First-principles data

## tetragonal ordered AlP₀.₈As₀.₂ in #82
PBE results
lattice constant a: 8.773 Å
c: 5.550 Å

## monoclinic HfSn₃O₈ in #12
LDA results
lattice constant a: 9.488 Å
b-axis length: 6.392 Å
c: 4.745 Å

## RbMo3Te3 in P63/m, K substituting for Rb, 1 in 4
PBEsol results
lattice constant a: 9.775 Å
c: 4.570 Å
average distance from the dopant site to its 9 nearest neighbors: 3.678 Å
lattice volume change on a per-atom basis: -1.052 %

## tetragonal Hf₃TaC₄ in #123, manganese atom occupying a tantalum lattice site, 1 out of 4
PBEsol results
lattice constant a: 3.222 Å
c: 9.075 Å
average distance from the dopant site to its 6 nearest neighbors: 2.251 Å
lattice volume change on a per-atom basis: -0.696 %

## orthorhombic TiNiSi₂ in #47
PBEsol results
lattice constant a: 3.500 Å
b-axis length: 3.752 Å
c: 3.785 Å

## HoS in Fm-3m
PBE results
lattice constant a: 5.577 Å
mass density: 7.542 g/cm3
mean distance to the closest neighbouring atom: 2.789 Å
shortest interatomic distance: 2.789 Å
experimental value: a = 5.438 Å (diffraction)

## beta-Co
PBEsol results
lattice constant a: 3.465 Å
mass density: 9.409 g/cm3
mean distance to the closest neighbouring atom: 2.450 Å
shortest interatomic distance: 2.450 Å
experimental value: a = 3.55 Å (β, fcc), density 8.8 g/cm³ (fcc, 298 K)

## rhombohedral ordered CoGe₀.₁₂₅Si₀.₈₇₅ in #146, gold atom occupying a cobalt lattice site (site 4 of 4), 1 out of 16
PBEsol results
lattice constant a: 6.273 Å
c: 15.52 Å
average distance from the dopant site to its 13 nearest neighbors: 2.624 Å
lattice volume change on a per-atom basis: 2.774 %

## rhombohedral ordered MnS₀.₅Se₀.₅ in #166, bromine atom occupying a selenium lattice site, 1 out of 7
PBEsol results
lattice constant a: 3.644 Å
c: 17.77 Å
average distance from the dopant site to its 6 nearest neighbors: 2.858 Å
lattice volume change on a per-atom basis: -0.256 %

## rhombohedral NaLiNb₂O₆ in #146
PBE results
lattice constant a: 5.393 Å
c: 14.01 Å
mass density: 4.402 g/cm3
mean distance to the closest neighbouring atom: 1.960 Å
average distance between Nb and its 3 nearest neighbours: 1.885 Å

## rhombohedral NiPt in #166, palladium atom occupying a platinum lattice site, 1 out of 16
LDA results
lattice constant a: 2.664 Å
c: 12.42 Å
average distance from the dopant site to its 12 nearest neighbors: 2.621 Å
lattice volume change on a per-atom basis: -0.172 %

## beta-GaS in #194, mercury atom occupying a gallium lattice site, Hg doping level: 6.25%
r2SCAN+D3(BJ) results
lattice constant a: 3.609 Å
c: 15.29 Å
average distance from the dopant site to its 4 nearest neighbors: 2.530 Å
lattice volume change on a per-atom basis: 0.319 %